Simulation summary

Task: estimate the PBE+D3(BJ) result for tetragonal Mg₅Ge₃H (I4/mcm, No. 140).
Answer: atomic volume 17.9 Å3/atom

Task: estimate the PET-OMAD-S+D3(BJ) (machine-learned potential) result for monoclinic hafnium platinum selenide HfPtSe₄ (P2/m, No. 10) (pressure: 4 GPa).
Answer: atomic volume 19.4 Å3/atom

Task: estimate the PET-OMat-S (machine-learned potential) result for rhombohedral manganese cobalt silicide Mn₃CoSi₄ (R3, No. 146) (-1% axial strain in the [0001] direction).
Answer: atomic volume 11.3 Å3/atom

Q: What does r2SCAN give for tetragonal tin zinc oxide SnZnO₂ (P4̄m2, No. 115)?
A: The atomic volume is 15.0 Å3/atom.

Task: estimate the PBE result for trigonal Cd₃Zn₃Se₂Te₄ (P3m1, No. 156) (+3% axial strain in the [11̄00] direction).
Answer: atomic volume 30.8 Å3/atom

Task: estimate the MACE-MPA-0 (machine-learned potential) result for CsCl-type PdIn.
Answer: atomic volume 17.8 Å3/atom

Q: What does MACE-MPA-0 (machine-learned potential) give for monoclinic tantalum niobium oxide TaNbO₅ (Pm, No. 6) (-2% axial strain in the [001] direction)?
A: The atomic volume is 14.3 Å3/atom.

Task: estimate the MACE-MPA-0 (machine-learned potential) result for monoclinic ordered Mg₀.₅Zn₀.₅O (Cm, No. 8) (Cm ordering, 44% unlike pairs).
Answer: atomic volume 12.3 Å3/atom

Task: estimate the GFN1-xTB (tight binding) result for hexagonal zirconium molybdenum sulfide ZrMoS₄ (P6̄m2, No. 187) (remark: doubtful: it relaxed to a cell whose proportions differ from the given one's by over 8%).
Answer: atomic volume 19.5 Å3/atom

Task: estimate the MEAM (force field) result for hexagonal Co-Cu compound Co₅Cu (P6̄2m, No. 189) (+3.6% axial strain in the [11̄00] direction).
Answer: atomic volume 11.5 Å3/atom

Task: estimate the SevenNet-0 (machine-learned potential) result for Y2TaNbO8 (P2) (+3% uniaxial strain along [010]).
Answer: atomic volume 12.9 Å3/atom

Q: What does r2SCAN+rVV10 give for hexagonal boron nitride (+1% (0001) biaxial strain)?
A: The atomic volume is 9.0 Å3/atom.
Measurements on unstrained BN (P63/mmc) find a volume of 9.04 Å³/atom (diffraction).

Task: estimate the PBEsol result for TiWCo4 (F-43m).
Answer: atomic volume 11.6 Å3/atom

Task: estimate the WC result for rock-salt LuBi (Fm-3m) (-0.8% uniaxial strain along [111]).
Answer: atomic volume 28.9 Å3/atom

Task: estimate the SevenNet-l3i5 (machine-learned potential) result for tetragonal Mn-Co-Pd-Cu compound MnCoPd₃Cu₃ (P4̄m2, No. 115).
Answer: atomic volume 13.5 Å3/atom

Task: estimate the PET-OMat-S (machine-learned potential) result for CsCdBr3 (P63/mmc).
Answer: atomic volume 37.6 Å3/atom
Measurements on CsCdBr3 (P63mc) find a volume of 34.87 Å³/atom (293 K, diffraction).